BaCu$_{2}$O$_{2}$ (I4$_{1}$/amd, #141), under uniaxial strain of +1% in the [100] direction by GLLB-SC → calculated bandgap 3.5 eV
wolframite-type zinc tungsten oxide, under uniaxial strain of +2% in the [001] direction by DFT-HSE06 → largest O–ligand distance in the first coordination shell 2.127 Å, average transverse strain -0.694 %
VRh$_{8}$ (I4/mmm, #139), pressure: 6 GPa by DFT (LDA) → DOS within ~0.2 eV of E$_{F}$ 1.071 states/eV per atom
Cd$_{2}$HgZnSeTe$_{3}$ (Pmm2, #25) by DFT-PBEsol (remark: without LO-TO splitting) → ω$_{max}$(Γ) 187 1/cm
antiperovskite Sc3InN (Pm-3m), +1.2% biaxial strain in the (111) plane by DFT-r2SCAN → volume per atom 18 Å^3/atom [lab value: unstrained Sc3InN (Pm-3m): volume 17.60 Å³/atom (diffraction)]
gamma-tellurium(IV) oxide by DFT-r2SCAN → directionally averaged hole effective mass (harmonic mean) 3.626 m_e
TlHBr$_{2}$ (I4/mcm, #140) by DFT-HSE06 → volume per atom 29 Å^3/atom
ZnSe (R3m) by M05 → calculated bandgap 3.3 eV [lab value: ZnSe (zincblende, F-43m): band gap 2.67 eV]
Cd$_{5}$Hg$_{2}$STe$_{6}$ (Cm, #8), biaxially strained by +1.2% in the (001) plane by DFT-r2SCAN → volume per atom 34 Å^3/atom
Mg3N2 (P-3m1) by DFT-HSE06 → calculated minimum vertical band gap 2.834 eV, directionally averaged hole effective mass (harmonic mean) 0.470 m_e [lab value: Mg3N2 (Ia-3): band gap 2.8 eV]
Cd2Hg2ZnSe5 (I-4m2) by N12 → volume per atom 28 Å^3/atom
Sc$_{2}$CI$_{2}$ (P$\bar{3}$m1, #164) by r2SCAN+D3(BJ) → C$_{33}$ 49.35 GPa, C$_{44}$ 10.77 GPa, Poisson's ratio (Voigt–Reuss–Hill average) 0.247
Lu$_{2}$S$_{2}$Te (Immm, #71), cell parameters taken from In$_{2}$S$_{2}$Te by DFT-r2SCAN → avg. NN distance r$_{NN}$ 2.700 Å, mean distance d$_{avg}$ of the 6 nearest atoms from the Lu site 2.769 Å
Sc$_{4}$RuCo$_{2}$Zn (R$\bar{3}$m, #166) by DFT-r2SCAN → DOS within ~0.2 eV of E$_{F}$ 0.554 states/eV per atom
Mg2Ge2P3As (C2) by DFT-r2SCAN → calculated bandgap 1.7 eV
Zr$_{2}$PtNi$_{3}$In$_{2}$ (P$\bar{4}$m2, #115) by DFT-PBEsol → bulk elastic modulus 163 GPa
Hf$_{2}$TiSiO$_{8}$ (Cmm2, #35), biaxially strained by -1% in the (001) plane by DFT-PBEsol → lowest q = 0 optical phonon frequency ν$_{opt}$ (minus sign if imaginary) 13.48 1/cm, mean electronic dielectric constant ε$_{∞}$ 5.256, zero-frequency electronic refractive index (directional average) 2.293
Sr$_{2}$TiO$_{3}$F$_{2}$ (P4/nmm, #129) by DFT-r2SCAN → m$_{e}$* 0.90 m_e
BaSrZrTaO6 (P42/mmc) by HISS+SOC → calculated bandgap 0.0 eV
C28H16N2 (C2/c), at 3 GPa by HSE06+D3 → unit-cell parameter a 10.29 Å, unit-cell parameter b 23.54 Å, cell parameter along the c axis 6.787 Å, ρ$_{calc}$ 1.561 g/cm³, avg. NN distance r$_{NN}$ 1.158 Å, d$_{min}$(C–first shell) 1.076 Å [lab value: C28H16N2 (C2/c): a = 11.053, b = 23.965, c = 7.263 Å (190 K, on the paper's own axes)]
Co$_{2}$PtNi$_{2}$Al$_{5}$ (P4/mmm, #123) by DFT-r2SCAN → DOS within ~0.4 eV of E$_{F}$ 0.433 states/eV per atom, energy relative to the P4mm ordering with 9% unlike pairs 0.259 meV per atom
TaRuCuPt (Pmmm, #47) by BEEF-vdW → volume per atom 15 Å^3/atom
SbAs (antimony arsenide) (Imm2, #44) by r2SCAN+D3(BJ) → unit-cell parameter a 4.001 Å, unit-cell parameter b 5.821 Å, cell parameter along the c axis 4.362 Å, ρ$_{calc}$ 6.430 g/cm³, avg. NN distance r$_{NN}$ 2.685 Å [lab value: SbAs (allemontite, R-3m): density 6 g/cm³]
CaSn$_{2}$ZnO$_{4}$ (Imm2, #44) by rev-vdW-DF2 → volume per atom 17 Å^3/atom
Zr$_{4}$Pd$_{5}$In (P4/mmm, #123), under uniaxial strain of +1% in the [110] direction by DFT-r2SCAN → unit-cell parameter a 3.378 Å, cell parameter along the c axis 16.25 Å, ρ$_{calc}$ 9.061 g/cm³, avg. NN distance r$_{NN}$ 2.854 Å, d$_{min}$(Zr–first shell) 2.812 Å, largest Zr–ligand distance in the first coordination shell 3.378 Å
LaCu$_{2}$BiO$_{2}$Se$_{2}$ (Cmm2, #35) by DFT-r2SCAN → m$_{e}$* 0.44 m_e
PbHfO3 (I4/mcm) by DFT-HSE06 → calculated minimum vertical band gap 3.383 eV [lab value: PbHfO3 (perovskite, Pbam): band gap 3.4 eV (optical measurement)]
Tl$_{4}$SnSe$_{8}$ (R3m, #160), under uniaxial strain of -0.75% in the [0001] direction by SCAN+rVV10 → energy relative to the unstrained structure 0.289 meV per atom, uniaxial stress (+ tensile, − compressive) -0.399 GPa
Hf$_{2}$CoMg (F$\bar{4}$3m, #216) by DFT-PBEsol → formation energy from the elements 0.3 eV per atom
Pb$_{2}$SnMgTe$_{4}$ (R$\bar{3}$m, #166) by DFT-PBEsol → m$_{e}$* 0.15 m_e
ordered Nb$_{0.75}$Ta$_{0.25}$Ti (P4/mmm, #123) by DFT-PBEsol → DOS within ~0.2 eV of E$_{F}$ 1.885 states/eV per atom
Ga$_{3}$Al$_{2}$P$_{4}$Sb (Cm, #8) by LAK → calculated bandgap 1.4 eV